At the MEAM (force field) level, rock salt TiN (+1.5% (001) biaxial strain, out-of-plane dimension fixed) (remark: without LO-TO splitting) shows a maximum zone-center phonon frequency (no LO-TO splitting) of 495 cm^-1.
At the DFT (PBEsol) level, cubic CoAl3 (Pm-3m, no. 221) (under uniaxial strain of -1.2% in the [111] direction) (remark: without LO-TO splitting) shows a maximum zone-center phonon frequency (no LO-TO splitting) of 418 cm^-1.
At the r2SCAN meta-GGA level, YScGaN3 (P3m1) (remark: without LO-TO splitting) shows a maximum zone-center phonon frequency (no LO-TO splitting) of 631 cm^-1.
According to DFT (PBEsol), a two-dimensional crystal of ordered W0.5Mo0.5Se2 (remark: without LO-TO splitting) has a maximum zone-center phonon frequency (no LO-TO splitting) of 343 cm^-1.
According to MACE-MPA-0 (machine-learned potential), monoclinic GeSi2 (C2/m, no. 12) (under uniaxial strain of +2.4% in the [100] direction) (remark: without LO-TO splitting) has a maximum zone-center phonon frequency (no LO-TO splitting) of 402 cm^-1.
According to DFT (PBEsol), MgCu2-type ZrFe2 (remark: without LO-TO splitting) has a maximum zone-center phonon frequency (no LO-TO splitting) of 347 cm^-1.
At the PET-OMat-S (machine-learned potential) level, trigonal NiZnSn2 (P-3m1, no. 164) (P = 2.5 GPa) (remark: without LO-TO splitting) shows a maximum zone-center phonon frequency (no LO-TO splitting) of 239 cm^-1.
At the DFT (PBE) level, w-BN (P63mc) (remark: without LO-TO splitting) shows a maximum zone-center phonon frequency (no LO-TO splitting) of 1110 cm^-1. Experiment gives BN (hexagonal, P63/mmc) a highest zone-centre phonon of 1370 cm⁻¹ (Lorentz oscillator parameters from literature infrared data).
According to DFT (PBE), Cs2SiF6 (Fm-3m) (at 10 GPa) (remark: without LO-TO splitting) has a maximum zone-center phonon frequency (no LO-TO splitting) of 711 cm^-1. Experimentally, Cs2SiF6 (Fm-3m) at ambient pressure has a highest zone-centre phonon of 723 cm⁻¹ (powder, infrared absorption in Nujol mull).
According to r2SCAN meta-GGA, a two-dimensional crystal of MoS2 (uniaxial strain of +1% parallel to the shortest primitive vector) (remark: without LO-TO splitting) has a maximum zone-center phonon frequency (no LO-TO splitting) of 466 cm^-1.
At the PET-OMAD-S (machine-learned potential) level, tetragonal ordered ZnS0.5Se0.5 (P-4m2, no. 115) (remark: without LO-TO splitting) shows a maximum zone-center phonon frequency (no LO-TO splitting) of 284 cm^-1.
According to DFT (PBEsol), GaAlSb2 (R3m) (remark: without LO-TO splitting) has a maximum zone-center phonon frequency (no LO-TO splitting) of 317 cm^-1.